{"formula": "PdAu2", "sg": "I4/mmm", "case": "neutral Pd interstitial, 27-atom cell", "xc": "DFT-PBE", "near-Fermi-level density of states (DOS, window half-width ≈ 0.4 eV) [states/eV per atom]": 0.502}
{"formula": "Mg6S2Se3Te", "sg": "P3m1", "case": "Cl substituting for Se (site 1 of 3), 1 in 12", "xc": "DFT-r2SCAN", "substitutional energy [eV]": 1.5}
{"formula": "β-Y2Si2O7", "sg": "C2/m", "case": "neutral Va_Si, 33-atom simulation cell", "xc": "HSE06+D3(BJ)-ATM", "computed largest eigenvalue gap in the neighborhood of the Fermi level [eV]": 2.916, "computed energy of the lowest unoccupied state relative to the highest occupied state [eV]": 2.846, "total spin moment per cell [Bohr magnetons]": 4, "maximum local spin moment [Bohr magnetons]": 0.903}
{"formula": "rhombohedral Sb2Te3", "case": "neutral Va_Te (3-fold site), 35-atom simulation cell, +2% equibiaxial strain parallel to (0001)", "xc": "HSE06@PBE", "computed largest eigenvalue gap in the neighborhood of the Fermi level [eV]": 0.281, "computed energy of the lowest unoccupied state relative to the highest occupied state [eV]": 0.281, "measured": "undoped Sb2Te3 (tetradymite, R-3m): band gap 0.3 eV (298 K)"}
{"formula": "hexagonal ordered Hf0.5Zr0.5N(11-20)", "sg": "P-6m2", "case": "9.4 Å thick layer", "xc": "DFT-PBE", "remark": "doubtful: it includes the strain energy of another functional's geometry", "specific surface energy [J m-2]": 2.6}
{"formula": "rhombohedral ordered Sn0.25Ge0.125Si0.625", "sg": "R3m", "case": "neutral Si_Ge, 32-atom simulation cell", "xc": "DFT-r2SCAN", "near-Fermi-level density of states (DOS, window half-width ≈ 0.4 eV) [states/eV per atom]": 0.044}
{"formula": "Pb5S4Se", "sg": "I4/mmm", "xc": "DFT (LDA)", "average volume per atom [A^3/atom]": 26}
{"formula": "tetragonal Cs2SnBrClI4", "sg": "I4mm", "xc": "B3LYP", "computed largest eigenvalue gap in the neighborhood of the Fermi level [eV]": 2.228, "computed energy of the lowest unoccupied state relative to the highest occupied state [eV]": 1.643}
{"formula": "monoclinic intermetallic CoNi6(100)", "sg": "C2/m", "case": "5.0 Å thick layer", "xc": "vdW-DF", "remark": "doubtful: it includes the strain energy of another functional's geometry", "specific surface energy [J m-2]": 2.3}
{"formula": "Hf4PtS8Se2", "case": "nanosheet", "xc": "DFT-PBEsol", "CBM depth below vacuum [eV]": 5.0}
{"formula": "monoclinic intermetallic Ni3Sn4", "sg": "C2/m", "xc": "DFT-r2SCAN", "length of lattice vector a [Å]": 12.19, "length of lattice vector b [Å]": 4.060, "lattice parameter c [Å]": 5.208, "ρ_calc [g/cm^3]": 8.691, "mean distance to the closest neighbouring atom [Å]": 2.587, "angle between the a and c axes of the conventional cell [deg]": 105.1, "measured": "a = 12.214, b = 4.06, c = 5.219 Å (diffraction, on the paper's own axes), density 8.65 g/cm³ (298 K)"}
{"formula": "zinc-blende GaN", "sg": "F-43m", "case": "Se substituting for N, 1 in 16", "xc": "RPBE", "remark": "doubtful", "substitutional energy [eV]": 2.0}
{"formula": "Ti4PtNi3Si4", "sg": "Pm", "case": "neutral Si vacancy (site 1 of 4), 24-atom cell", "xc": "DFT-r2SCAN", "average nearest-neighbor outward relaxation at the defect site [Å]": -0.065, "displacement d_max of the most displaced host atom [Å]": 0.184}
{"formula": "rutile CrO2(001)", "case": "4.4 Å thick layer", "xc": "DFT-PBE", "specific surface energy [J m-2]": 1.5}
{"formula": "cubic AgSe3 (silver selenide)", "sg": "Im-3m", "xc": "r2SCAN+D4", "formation energy per atom [eV atom⁻¹]": 0.0}
{"formula": "wurtzite SnC", "case": "Ga_Sn, -0.75% biaxial strain in the (0001) plane, 1/18 doping", "xc": "mBJ", "computed largest eigenvalue gap in the neighborhood of the Fermi level [eV]": 1.397, "computed energy of the lowest unoccupied state relative to the highest occupied state [eV]": 0.000}